First-principles data

CaAl2Si2-type Cd2BaAs2, at 2 GPa by DFT-PBEsol -> calculated E_gap 0.4 eV; vs observed: Cd2BaAs2 (P-3m1) at ambient pressure: band gap 0.73 eV (powder, photoluminescence)
In2MgTe4 (space group I-42m) by DFT-r2SCAN -> calculated E_gap 1.2 eV
ZnV6Sb (space group Pm-3) by WC -> calculated E_gap 0.0 eV
InAuZr (space group F-43m) by DFT-HSE06 -> calculated E_gap 0.7 eV
Pb3SnC2Ge2 (space group Pmm2) by DFT-r2SCAN -> calculated E_gap 0.0 eV
GaIn3P3As (space group Pm), at 2 GPa by N12-SX -> calculated E_gap 1.6 eV
Al3GaN2P2 (space group Pm), +1.5% uniaxial strain along [001] by DFT-HSE06 -> calculated E_gap 1.4 eV
Cu2Cd3Zr3 (space group P-62m) by BLYP -> calculated E_gap 0.0 eV
ZrHfS4 (space group P2/m), -1.6% biaxial strain in the (001) plane by r2SCANh -> calculated E_gap 1.6 eV
In4NP2As (space group Pmm2) by DFT-HSE06 -> calculated E_gap 0.0 eV
Ca2SrBaO2Te2 (space group P3m1), +1.2% biaxial strain in the (0001) plane by DFT-HSE06 -> calculated E_gap 2.9 eV
GaAlNP (space group R3m) by DFT-HSE06 -> calculated E_gap 0.0 eV
WSnSe2Te2 (space group P3m1) by rVV10 -> calculated E_gap 0.0 eV
Sr2GeO4 (space group Ama2), -1% biaxial strain in the (010) plane by DFT-HSE06 -> calculated E_gap 4.9 eV
Li3CoO4 (space group Cmmm), on the lattice of Li3IrO4 by DFT-PBEsol -> calculated E_gap 0.2 eV
InGa2As3 (space group Cmc21) by DFT-r2SCAN -> calculated E_gap 0.5 eV